{"formula": "orthorhombic PtNiGe₂", "sg": "Pmn2₁, #31", "case": "(100) facet, 3.6 Å slab", "xc": "DFT-PBEsol", "density of states N(E) averaged over approximately E_F ± 0.4 eV [states/eV per atom]": 0.489}
{"formula": "tetragonal MgWO₄", "sg": "I4₁/amd, #141", "case": "(110) facet, 7.1 Å slab", "xc": "DFT-PBEsol", "computed bandgap energy [eV]": 3.81, "observed": "bulk MgWO4 (P2/c): band gap 4.95 eV (77 K, excitation threshold of thermally stimulated luminescence)"}